Simulation summary

At the r²SCAN level, Sr<sub>4</sub>Zn<sub>3</sub>Ge (Pmm2) shows a magnetization M of 0.00 μB/atom.
According to HSE06, Er<sub>2</sub>CI<sub>2</sub> (P-3m1) (remark: 4f levels left out) has a theoretical VBM–CBM gap of 1.14 eV.
According to derived from HSE06, and from the study of doping limits (r²SCAN+rVV10, against HSE06's band edges), pyrite-type CdS<sub>2</sub> has an energy span from the hole-doping limit to the electron-doping limit of 1.85 eV.
According to r²SCAN, Ag<sub>2</sub>TiSe<sub>3</sub> (C2/m) has a formation energy per atom of -0.65 eV/atom.
According to r²SCAN, the (10-14) surface of Nb7Ni6 (R-3m) has a surface energy of 2.62 J m-2.
According to r²SCAN+U ΔSCF, scaled to measurement, strontianite (SrCO3) (Pnma) has an est. first 4f-to-5d transition energy of Ce(III) in absorption of 3.70 eV.
According to r²SCAN, Be<sub>15</sub>CrO<sub>16</sub> (001) (Cm) has a surface energy of 1.23 J m-2.
At the r²SCAN level, a lithium interstitial defect in Sc<sub>5</sub>WRu<sub>6</sub> (Cmmm) shows an E<sub>bind</sub> (single Li interstitial) of -3.21 eV, a voltage for inserting one lithium atom of -3.21 V, a ΔV<sub>rel</sub>(Li_i) of 12.8 Å^3 and a ΔM<sub>tot</sub> of the cell on adding one Li atom of 0.00 μ_B.
At the r²SCAN+rVV10 level, HgPb<sub>7</sub> (Fm-3m) shows an average volume per atom of 29.5 Å³/atom.
At the r²SCAN level, Ag<sub>5</sub>Ga<sub>2</sub> (010) (C2/c) shows an adsorption energy of H<sub>2</sub>O calculated with the r²SCAN functional of -0.32 eV, an adsorption energy of NH<sub>3</sub> calculated with the r²SCAN functional of -0.51 eV and a ΔE<sub>ad</sub>(H<sub>2</sub>O) − ΔE<sub>ad</sub>(NH<sub>3</sub>) from DFT with r²SCAN of 0.192 eV.
At the PBEsol level, Sc<sub>2</sub>FeSi<sub>2</sub> (C2/m) shows an average volume per atom of 15.8 Å³/atom.
According to HSE06+D3, CdInSbTe (R3m) has an average volume per atom of 33.5 Å³/atom.
At the r²SCAN+rVV10 level, Pb<sub>2</sub>Bi<sub>2</sub>S<sub>5</sub> (Pnma) shows a mass per unit volume of 7.08 g/cc, a decomposition energy ΔE<sub>d</sub> (compound minus competing phases) of 23 meV atom⁻¹ and a cohesive energy of the solid of 3.49 eV/atom. As measured, it has a density of 6.76 g/cm³ (cosalite).
At the r²SCAN level, IrCu<sub>3</sub> (R-3m) shows a compression modulus of 209 GPa.
At the r²SCAN+rVV10 level, Ba<sub>8</sub>IrO<sub>2</sub> (C2/m) shows an average volume per atom of 48.3 Å³/atom.
According to G0W0 with the Wannier-Mott model (from r²SCAN), BaInAlTe<sub>4</sub> (P4/nbm) (remark: estimated for the indirect exciton, with the direct one at 2.26 eV, and with the binding by the Wannier-Mott model) has a theoretical E<sub>g</sub>^opt (G0W0+BSE) of 2.11 eV.
According to r²SCAN, from the Fermi surface, Y<sub>2</sub>Cu<sub>7</sub> (R-3m) has an average unscreened plasma frequency of 3.85 eV.
At the G₀W₀@r²SCAN (with r²SCAN's spin-orbit coupling added) level, Cd<sub>4</sub>BeTe<sub>5</sub> (I-4) shows a theoretical direct bandgap E<sub>g</sub>,dir (G0W0 with SOC) of 1.96 eV and a theoretical minimum direct gap minus fundamental gap from G0W0 with spin-orbit coupling of 0.00 eV.
At the r²SCAN level, Th<sub>2</sub>Al<sub>3</sub>Si (P6/mmm) shows a shear modulus of 62 GPa and a modulus of elasticity in tension of 153 GPa.
According to HSE06+D3, AsSO<sub>4</sub>F<sub>3</sub> (P2<sub>1</sub>2<sub>1</sub>2<sub>1</sub>) has a theoretical VBM–CBM gap of 5.41 eV.
According to r²SCAN, Mg<sub>14</sub>ZnAl (P-6m2) has a compression modulus of 43 GPa.
According to r²SCAN, V<sub>2</sub>Ga<sub>5</sub> (P4/mbm) has a formation energy per atom of -0.30 eV/atom. In the lab, V2Ga5 (P4/mbm) shows a formation enthalpy of -116 kJ/mol (powder, 298 K, direct synthesis calorimetry).
According to r²SCAN+rVV10, ScIn<sub>2</sub> (Cmmm) has a formation energy per atom of -0.49 eV/atom.
At the r²SCAN level, CaRu<sub>2</sub>As<sub>2</sub> (001) (I4/mmm) shows a CO<sub>2</sub> adsorption energy ΔE<sub>ads</sub> in the molecular state from r2SCAN of -1.46 eV.